Calculated properties

* Na4 O5 W1 in No. 79: DFT-PBEsol volume per atom 13 Å^3/atom
* Al5 Au1 Mo1 Ta1 in No. 25: DFT-PBEsol formation energy -0.3 eV/atom
* chromium diarsenide in No. 34, P = 2.5 GPa: DFT (r2SCAN) d_max from As to its first coordination shell 2.522 Å, ΔV/V0 -2.483 %
* Fe1 Mn1 Ni2 Pt2 in No. 3: PET-OMat-S (machine-learned potential) (remark: doubtful) GH 72.52 GPa, aggregate Young's modulus Y (VRH) 170.4 GPa, Hill-averaged Poisson ratio 0.175, longitudinal wave velocity of the polycrystalline aggregate 3.745 km/s, polycrystalline shear wave velocity 2.351 km/s, elastic-constant Debye temperature TD 327.4 K
* Cu1 I4 Li3 in No. 38: PET-OMat-S (machine-learned potential) K0 19 GPa
* B2 lithium chloride: HSE06@PBE calculated E_gap 5.8 eV [experiment: LiCl (Fm-3m): band gap 9.4 eV]
* Ga2Al2BAs5 in P1, P1 order with 63% unlike pairs: DFT (LDA) (remark: doubtful: it includes the strain energy of another functional's geometry) formation energy -0.2 eV/atom
* Rb2VSeCl5 in I4mm: hybrid DFT (HSE06) calculated direct band gap 2.062 eV, median photon energy hν for optical transitions 6.570 eV
* lithium metatantalate in No. 127: rVV10 energy difference ΔE with respect to the Cmcm phase -108.2 meV/atom
* Mn1 Ru3 V2 in No. 123: AM05+SOC (remark: not the ground state) density of states within about 0.2 eV of the Fermi energy 0.792 states/eV per atom, highest spin moment of any atom 3.348 μB, max. abs. orbital moment on a single atom 0.018 μB
* As1 Be2 P3 Si2 in No. 1, P1 configuration, 58% heteroatomic pairs: hybrid DFT (HSE06) crystal density 2.945 g cm⁻³, average nearest-neighbor distance 2.187 Å, length of lattice vector a 6.304 Å, b lattice parameter 6.309 Å, c 7.276 Å
* Cs3 F6 Ti1 in No. 139: vdW-DF-cx magnetization M 0.1 Bohr magnetons per atom
* BiFeO3 in R-3c: DFT-PBEsol (remark: doubtful) volume per atom 11 Å^3/atom [experiment: BiFeO3 (R3c): volume 12.40 Å³/atom (10 K, diffraction)]
* BaZrS4 in C2/c, on the lattice of BaTiS4: hybrid DFT (HSE06) calculated direct band gap 2.821 eV
* Na2AlBO4 in I-4: TPSS (remark: doubtful: it includes the strain energy of another functional's geometry) formation energy -2.4 eV/atom
* B2 Fe3 Pu1 in No. 191: MACE-MPA-0 (machine-learned potential) C44 134.2 GPa, Hill-averaged Poisson ratio 0.301, longitudinal wave velocity of the polycrystalline aggregate 5.839 km/s, polycrystalline shear wave velocity 3.113 km/s, elastic-constant Debye temperature TD 464.5 K